DFT results

Compound  Symmetry  System  Functional  Remark  Result  expt.
MoO7Si2  Cm  -  r2SCAN+U  -  average volume per atom 16 A^3/atom  -
K3BiO  Cm  -  evGW0  -  computed electronic band gap 1.7 eV  -
IrO40Sn14TaTi4  P-1  -  G0W0 with spin-orbit coupling  -  computed electronic band gap 2.1 eV  -
La2Zr4Al3C3  C2/m  (13-2) surface  DFT (r2SCAN)  -  surface energy per unit area 1.5 J/m2  -
Cl5Pu  C2/c  -  r2SCAN+rVV10  -  average volume per atom 28 A^3/atom  -
B3CSc2  Cmcm  -  DFT (r2SCAN)  -  average volume per atom 10 A^3/atom  -
Ge11Sr20 (110) surface  Amm2  -  RPBE  -  ΔE_C (RPBE) 2.94 eV  -
ordered Mg1.25Cd0.75HfO4  C2  -  r2SCAN+rVV10  -  ρ 6.82 g/cm³; ΔE vs. competing phases 49 meV/atom; cohesion energy 6.02 eV per atom  -
Ca3O6Si  C2/c  -  r2SCAN+rVV10  -  ρ 3.14 g/cm³; ΔE vs. competing phases 38 meV/atom; cohesion energy 5.83 eV per atom  -
Hf2Ni3Si4 (021) surface  Cmce  nonmagnetic calculation  DFT (r2SCAN)  -  surface energy per unit area 2.0 J/m2  -
Pb8RhTi15O39F  Cm  -  r2SCANh  -  average volume per atom 13 A^3/atom  -
CaHg2Pd9  I4/mmm  -  DFT (r2SCAN)  -  bulk modulus 137 GPa  -
ordered ZnSnAs0.5P1.5  C2  -  r2SCANh  -  average volume per atom 23 A^3/atom  -
Cs7SbTe2  Immm  -  r2SCAN+rVV10  -  ρ 4.06 g/cm³; ΔE vs. competing phases 21 meV/atom; cohesion energy 2.29 eV per atom  -
Ga8O28OsTi7  P1  -  DFT (r2SCAN)  -  rigidity modulus 35 GPa; elastic modulus (E) 95 GPa  -
O7Sn3Sr  P-1  -  DFT (r2SCAN)  -  heat of formation -2.0 eV per atom  -
LiNdSe2  R-3m  -  r2SCAN+rVV10  4f moments left out  net spin moment 0.0 μ_B/atom  -
tetragonal strontium nickel molybdate  -  -  r2SCAN+U  -  average volume per atom 12 A^3/atom  volume = 12.16 Å³/atom (diffraction)
thorium monocarbide (ThC)  P63/mmc  -  DFT (r2SCAN)  -  bulk modulus 134 GPa  ThC (Fm-3m): bulk modulus = 147 GPa (for a composition of about ThC₀.₉₅, at 300 K, by x-ray diffraction under pressure, on a powder)
LuIr2Ge2  P4/nmm  (100) surface  DFT (r2SCAN)  -  surface energy per unit area 1.5 J/m2  -
BeCu2S4Si (112) surface  I-4  against: water  band alignment (HSE06, as a correction to r2SCAN+rVV10)  from the mean of two faces 0.9 eV apart; a learned potential puts a cut that couldn't be used 0.11 J/m² lower  CBM energy above the H⁺/H₂ level at pH 7 (HSE06) -0.05 eV; HSE06 driving force for water oxidation at pH 7 1.81 eV; lower of the HER and OER driving forces at pH 7 for the most stable facet (HSE06) -0.05 eV  -
N11Nd3Si6  P-421m  -  hybrid DFT (HSE06)  4f levels left out  computed smallest valence-to-conduction band separation at the same k-point 2.97 eV  -
Ba3Pd2  R-3  (02-21) surface  DFT (r2SCAN)  -  surface energy per unit area 0.5 J/m2  -
BaCuLuSe3  Cmcm  -  DFT (r2SCAN)  -  ρ 6.73 g/cm³; ΔE vs. competing phases -56 meV/atom; cohesion energy 4.77 eV per atom  -
PbBi2O4  C2/m  -  r2SCAN+rVV10  -  computed offset of the lowest direct gap above the band gap Eg in a free-standing single layer 0.23 eV; IP of the freestanding monolayer 3.88 eV; vacuum-level shift from one side of a freestanding layer to the other 0.00 eV; computed ΔEg (free-standing 1L − bulk) 0.67 eV; net sheet magnetisation of a free-standing layer 0 μB per nm²  -
Ge5KNi5Sr2  P4/nmm  nonmagnetic calculation  r2SCAN+rVV10  -  heat of formation -0.4 eV per atom  -
AcS (100) surface  Fm-3m  -  r2SCAN+rVV10  -  surface energy per unit area 0.8 J/m2  -
Lu4Pd2N  Fd-3m  -  DFT (r2SCAN)  -  average volume per atom 19 A^3/atom  -
BaCuP  Pnma  -  DFT (r2SCAN)  -  computed electronic band gap 1.0 eV  -
K2Os4P2Si2Th  I4/mmm  -  DFT (r2SCAN)  -  heat of formation -0.6 eV per atom  -
P2Ra2S6  P-1  -  r2SCAN+rVV10  -  net spin moment 0.0 μ_B/atom  -
ordered ZnTe0.5S0.5  I-42d  -  DFT (r2SCAN)  -  computed electronic band gap 2.0 eV  ZnTe0.5S0.5 (alloy): band gap = 2.36 eV